Simulation summary

GeH₃Cl (Cmc2₁) was studied in rev-vdW-DF2, where its density equals 2.29 g/cm3 and its energy above the convex hull of competing phases equals 86 meV per atom.
Mn3Al5 (P4/mmm) was studied in r2SCAN, for the best-conducting or the mean polarisation, where its lowest plasmon resonance energy (max-conductivity or avg. polarization) equals 17.27 eV.
fergusonite LaNbO₄ (C2/c) was studied in r2SCAN meta-GGA, where its cell volume per atom equals 14.0 Å³ per atom. In the lab, it shows a volume of 13.95 Å³/atom (diffraction).
Within r2SCAN+rVV10, a (110)-oriented surface of fluorite ZrO₂ (remark: perhaps lowered by a distortion) is found to have a surface energy of 1.58 J/m^2. In the lab, ZrO2 (monoclinic, P21/c) shows a mean surface energy of 3.4 J/m² (surface enthalpy, anhydrous surface, averaged over facets, calorimetry on nanoparticles).
Hf₃TiN₄ (Pm3̄m) was studied in r2SCAN meta-GGA, where its cell volume per atom equals 11.2 Å³ per atom.
Within HSE06 hybrid DFT, Bi₂SiO₅ (Cmc2₁) (temperature: 300) is found to have a lattice thermal cond. κ_latt ∥ c (T = 300 K, HSE06, Boltzmann eq.) of 3.08 W/(m·K).
Within r2SCAN+rVV10, from the optical spectrum, InSb₂Te₄ (R3̄m) is found to have an ωp,intra of 2.90 eV.
YAlC (Cmcm) was studied in optB86b-vdW, where its formation enthalpy equals -0.51 eV per atom.
Within r2SCAN meta-GGA, the (10-11) surface of Mg2SnO4 (P-3m1) (remark: perhaps lowered by a distortion) is found to have a surface energy of 0.97 J/m^2.
V2O3F (Cmcm) was studied in r2SCAN+U, where its shear elastic modulus equals 74 GPa and its Young's modulus (Y) equals 190 GPa.
Within PBEsol with the coupling to phonons, Nb₂BN (Cmcm) is found to have a Sommerfeld constant γ of 4.00 mJ/(mol K²).
CuC₂NH₅I (C2/c) was studied in HSE06+D3, where its net magnetization equals 0.00 μB/atom.
half-Heusler TiPdSn (F-43m) was studied in strained cells' stresses (r2SCAN), where its longitudinal (P-wave) modulus fed into AMSET equals 201 GPa.
Within r2SCAN meta-GGA, CdSbAs (R3m) is found to have an Ep,mid/Ep,max of the three principal plasma energies of 0.88, a solar absorptance αs (flat surface) of 32 %, a daylight transmittance at a film thickness of 10 nm of 21 %, a −Re(ε)/Im(ε) at a wavelength of 633 nm of 0.48, a spectral reflectance at 633 nm of 68 % and a reflectance difference between polarizations at 633 nm of 6 points.
Within r2SCAN meta-GGA, Ta₇Cr₆ (R3̄m) is found to have a formation enthalpy of 0.08 eV per atom.
Co₃NiSi₈ (Pm3̄m) was studied in r2SCAN meta-GGA, where its cell volume per atom equals 12.6 Å³ per atom.